Heusler MnRh2Sn (110) surface in #225, 6.6 Å thin film; DFT-PBEsol; DOS near E_F (about ±0.2 eV): 0.730 states/eV per atom; spin polarization near E_F: 15.57 %; max. atomic spin moment m_s: 3.811 μ_B
CoTi in Pm-3m; DFT-PBE (remark: doubtful: the run may have ended in a false, metastable or unconverged electronic or spin state); DOS near E_F (about ±0.2 eV): 1.399 states/eV per atom; average v_F: 3.093 10⁵ m/s; max. atomic spin moment m_s: 0.000 μ_B
GeNiPtSi (100) surface in #31, 7.0 Å thin film; RPBE; DOS near E_F (about ±0.2 eV): 0.470 states/eV per atom
Al7Co (110) surface in #10, 4.8 Å thin film; DFT-PBEsol (remark: doubtful); DOS near E_F (about ±0.2 eV): 0.351 states/eV per atom
C14 TaCo2 in P63/mmc, (10-10) surface, 12.2 Å film; DFT-PBEsol; DOS near E_F (about ±0.2 eV): 1.384 states/eV per atom
Ge2Si2VW (110) surface in #123, 9.1 Å thin film; DFT-PBEsol; DOS near E_F (about ±0.2 eV): 0.821 states/eV per atom
tetragonal F2Pd (001) surface, 8.7 Å thin film; DFT (LDA); DOS near E_F (about ±0.2 eV): 0.831 states/eV per atom
CNZr2 (10-10) surface in #166, 3.8 Å thin film; DFT-r2SCAN; DOS near E_F (about ±0.2 eV): 0.360 states/eV per atom
fcc Co; DFT-PBEsol; DOS near E_F (about ±0.2 eV): 1.142 states/eV per atom; average v_F: 3.742 10⁵ m/s; spin polarization near E_F: -73.81 %; max. atomic spin moment m_s: 1.612 μ_B [experimental value: Co (cubic close-packed (fcc), nanocrystalline, Fm-3m): ordered moment 1.8 μB (film, 21.6 nm, for Co, 300 K, SQUID magnetometry)]
C54 TiSi2 in Fddd; DFT-r2SCAN; DOS near E_F (about ±0.2 eV): 0.342 states/eV per atom
orthorhombic Cu2GeSe3 (100) surface, 6.1 Å thin film; DFT-r2SCAN; DOS near E_F (about ±0.2 eV): 0.374 states/eV per atom
Cu2Ru in #139; DFT-PBEsol; DOS near E_F (about ±0.2 eV): 0.851 states/eV per atom
khatyrkite (Al2Cu); rVV10; DOS near E_F (about ±0.2 eV): 0.340 states/eV per atom
ordered Ta0.5Nb0.5N (100) surface in #44, 4.4 Å thin film; DFT-PBE; DOS near E_F (about ±0.2 eV): 0.915 states/eV per atom
As2Ni2Sr (101) surface in #139, 11.6 Å thin film; DFT-PBE; DOS near E_F (about ±0.2 eV): 0.665 states/eV per atom
6R-S2Ta in #160; DFT-PBE; DOS near E_F (about ±0.2 eV): 0.540 states/eV per atom